DFT results

Formula, Symmetry, Case, Method, Remark, Result, measured
ordered W0.5Mo0.5Te2, Cm, +2% biaxial strain in the (100) plane, rev-vdW-DF2, -, volume 26.4 Å³/atom, -
Al10CuTa, R-3, -, r2SCAN meta-GGA, -, density 4.569 g/cm³; mean distance to the nearest neighbour 2.717 Å; lattice constant a 4.952 Å; lattice constant c 26.40 Å; mean distance from the Ta site to its 12 nearest neighbours 2.815 Å, -
ζ-Fe2N-type tungsten semicarbide, -, -, r2SCAN meta-GGA, -, density 16.82 g/cm³; mean distance to the nearest neighbour 2.108 Å; lattice constant a 4.722 Å; lattice constant b 6.082 Å; lattice constant c 5.219 Å; shortest distance from W to another atom 2.108 Å, "a = 4.719, b = 6.017, c = 5.181 Å (single crystal, single-crystal X-ray diffraction, on the paper's own axes); W2C (phase not stated): density 17.15 g/cm³ (given as specific gravity)"
SrIn2SbP, P63mc, +0.5% uniaxial strain along [0001], DFT (PBE), -, volume 31.1 Å³/atom, -
BP, P-6m2, -, DFT-LDA, without LO-TO splitting, highest zone-center phonon 992 cm-1, "BP (zinc blende, F-43m): highest zone-centre phonon 794 cm⁻¹ (300 K, Raman scattering)"
ZnSn3O4, P4mm, -, rev-vdW-DF2, -, hole mass (harmonic mean over directions) 0.931 m_e, -
Hf5NbN6, C2/m, +0.75% biaxial strain in the (001) plane, PET-OMat-S (machine-learned potential), -, "energy relative to the unstrained cell 1.686 meV/atom; mean in-plane stress, positive in tension 3.122 GPa", -
GeO4Zn3, R3m, +1.5% biaxial strain in the (0001) plane, r2SCAN+rVV10, -, strain normal to the (0001) plane -1.173 %, -